Task: estimate the PBE result for orthorhombic Cu₅Ni₅La₂ (No. 38) (-1.5% biaxial strain in the (001) plane).
Answer: lattice constant a 8.003 Å, lattice constant b 5.007 Å, lattice constant c 8.883 Å, density 8.294 g/cm³, mean distance to the nearest neighbour 2.535 Å and shortest distance from Ni to its first shell of neighbours 2.445 Å

Task: estimate the PBEsol result for rhombohedral Nb₂CN (No. 166).
Answer: lattice constant a 3.128 Å, lattice constant c 15.33 Å, density 8.122 g/cm³, mean distance to the nearest neighbour 2.188 Å, shortest distance from N to its first shell of neighbours 2.265 Å and longest distance from N to its first shell of neighbours 2.265 Å

Q: What does PBEsol give for monoclinic AgLiP₂S₆ (No. 5) (-0.5% biaxial strain in the (010) plane)?
A: The lattice constant a is 11.03 Å, the lattice constant b is 6.862 Å, the lattice constant c is 6.573 Å, the density is 3.048 g/cm³, the mean distance to the nearest neighbour is 2.145 Å and the shortest distance from Ag to its first shell of neighbours is 2.583 Å.

Task: estimate the PBEsol result for trigonal ordered Cd₀.₂₅Zn₀.₇₅S₀.₈₇₅Se₀.₁₂₅ (No. 156) (-0.8% biaxial strain in the (0001) plane).
Answer: lattice constant a 3.848 Å, lattice constant c 25.77 Å, density 4.626 g/cm³, mean distance to the nearest neighbour 2.348 Å, shortest distance from S to its first shell of neighbours 2.305 Å and longest distance from S to its first shell of neighbours 2.489 Å

Q: What does PBE give for Mg2CdZnSe4 (Pm) (-2% uniaxial strain along [100])?
A: The lattice constant a is 6.774 Å, the lattice constant b is 4.253 Å, the lattice constant c is 7.369 Å, the density is 4.242 g/cm³, the mean distance to the nearest neighbour is 2.543 Å and the shortest distance from Se to its first shell of neighbours is 2.471 Å.

Q: What does PBE give for β-Ge3N4 (P63/m) (+2% biaxial strain in the (0001) plane)?
A: The lattice constant a is 8.292 Å, the lattice constant c is 3.090 Å, the density is 4.944 g/cm³, the mean distance to the nearest neighbour is 1.867 Å, the shortest distance from Ge to its first shell of neighbours is 1.865 Å and the longest distance from Ge to its first shell of neighbours is 1.891 Å.
As measured, unstrained Ge3N4 (P63/m) has a = 8.038, c = 3.074 Å (powder). As measured, unstrained Ge3N4 (rhombohedral, R-3) has a density of 5.25 g/cm³ (pycnometry).

Q: What does PBE give for trigonal ordered Ga₀.₁₂₅Al₀.₈₇₅N (No. 156) (at 3 GPa)?
A: The lattice constant a is 3.124 Å, the lattice constant c is 20.08 Å, the density is 3.626 g/cm³, the mean distance to the nearest neighbour is 1.899 Å, the shortest distance from Ga to its first shell of neighbours is 1.926 Å and the longest distance from Ga to its first shell of neighbours is 1.979 Å.

Task: estimate the PBEsol result for orthorhombic TiWO₄ (No. 65) (at 6 GPa).
Answer: lattice constant a 6.577 Å, lattice constant b 6.796 Å, lattice constant c 2.813 Å, density 7.809 g/cm³, mean distance to the nearest neighbour 1.951 Å and shortest distance from W to its first shell of neighbours 1.939 Å

Q: What does PBE give for cubic titanium (No. 229) (at 3 GPa)?
A: The lattice constant a is 3.221 Å, the density is 4.758 g/cm³, the mean distance to the nearest neighbour is 2.789 Å, the shortest distance from Ti to its first shell of neighbours is 2.789 Å, the longest distance from Ti to its first shell of neighbours is 2.789 Å and the change in volume is -2.655 %.
In experiments on Ti (β, Im-3m) at ambient pressure, a = 3.307 Å. In experiments on Ti (β, bcc, Im-3m) at ambient pressure, the density is 4.35 g/cm³ (high-temperature phase).

Task: estimate the PBE result for rhombohedral ordered Mg₀.₅Zn₀.₅Se (No. 166) (-2% uniaxial strain along [0001]).
Answer: lattice constant a 3.869 Å, lattice constant c 18.46 Å, density 5.154 g/cm³, mean distance to the nearest neighbour 2.699 Å, shortest distance from Se to its first shell of neighbours 2.686 Å and longest distance from Se to its first shell of neighbours 2.739 Å

Q: What does PBEsol give for FeCoB (Fmmm)?
A: The lattice constant a is 4.127 Å, the lattice constant b is 6.940 Å, the lattice constant c is 7.136 Å, the density is 8.163 g/cm³, the mean distance to the nearest neighbour is 2.105 Å and the shortest distance from Co to its first shell of neighbours is 2.109 Å.

Q: What does PBE+U give for orthorhombic CoCdRb₂F₆ (No. 65)?
A: The lattice constant a is 6.178 Å, the lattice constant b is 6.194 Å and the lattice constant c is 8.644 Å.

Task: estimate the PBE result for rhombohedral ScKPBr (No. 160).
Answer: lattice constant a 4.030 Å, lattice constant c 23.16 Å, density 2.980 g/cm³ and mean distance to the nearest neighbour 2.851 Å

Q: What does PBE+U give for trigonal K₂Sb₂Ni₂O₇ (No. 164)?
A: The lattice constant a is 5.820 Å and the lattice constant c is 8.279 Å.

Q: What does PBE give for trigonal Zn₅MnO₆ (No. 156) (-1.5% uniaxial strain along [11-20])?
A: The lattice constant a is 3.311 Å, the lattice constant c is 16.06 Å, the density is 5.262 g/cm³, the mean distance to the nearest neighbour is 2.007 Å, the shortest distance from Mn to its first shell of neighbours is 2.033 Å and the longest distance from Mn to its first shell of neighbours is 2.041 Å.

Q: What does PBEsol give for hexagonal AlScY₂O₆ (No. 187) (at 6 GPa)?
A: The lattice constant a is 3.473 Å, the lattice constant c is 11.60 Å, the density is 4.739 g/cm³, the mean distance to the nearest neighbour is 1.988 Å, the shortest distance from Y to its first shell of neighbours is 2.231 Å and the longest distance from Y to its first shell of neighbours is 2.245 Å.

Q: What does PBE give for tetragonal ordered SrHf₀.₅Zr₀.₅O₃ (No. 87)?
A: The lattice constant a is 5.797 Å, the lattice constant c is 8.364 Å, the density is 6.391 g/cm³ and the mean distance to the nearest neighbour is 2.197 Å.

Task: estimate the PBE result for tetragonal zirconium oxide sulfide (-1.5% biaxial strain in the (001) plane).
Answer: lattice constant a 3.557 Å, lattice constant c 6.469 Å, density 5.650 g/cm³, mean distance to the nearest neighbour 2.379 Å, shortest distance from Zr to its first shell of neighbours 2.187 Å and longest distance from Zr to its first shell of neighbours 2.187 Å
Experimentally, unstrained ZrOS (phase not stated) has a density of 4.87 g/cm³.

Task: estimate the PBE result for trigonal magnesium tin nitride (No. 156).
Answer: lattice constant a 3.453 Å, lattice constant c 5.596 Å, density 4.916 g/cm³ and mean distance to the nearest neighbour 2.065 Å

Q: What does r2SCAN give for orthorhombic AuTh (No. 63) (+0.5% biaxial strain in the (001) plane)?
A: The lattice constant a is 3.887 Å, the lattice constant b is 11.83 Å, the lattice constant c is 4.556 Å, the density is 13.60 g/cm³, the mean distance to the nearest neighbour is 3.015 Å and the shortest distance from Au to its first shell of neighbours is 2.919 Å.

Q: What does PBE give for tetragonal FeCr₉B₆ (No. 87)?
A: The lattice constant a is 5.387 Å and the lattice constant c is 10.03 Å.

Q: What does PBE+U give for rhombohedral GdBN₂ (No. 167)?
A: The lattice constant a is 11.96 Å and the lattice constant c is 6.799 Å.
Experiment gives it a = 11.932, c = 6.736 Å (rhombohedral, X-ray diffraction).

Task: estimate the PBEsol result for monoclinic Sn₂CO₆ (No. 5) (remark: doubtful).
Answer: lattice constant a 7.715 Å and lattice constant b 4.628 Å

Task: estimate the PBE+D3(BJ) result for monoclinic bismuth disulfide (No. 12) (-1% biaxial strain in the (001) plane).
Answer: lattice constant a 15.64 Å, lattice constant b 3.957 Å, lattice constant c 11.21 Å, density 6.596 g/cm³, mean distance to the nearest neighbour 2.468 Å and shortest distance from S to its first shell of neighbours 2.050 Å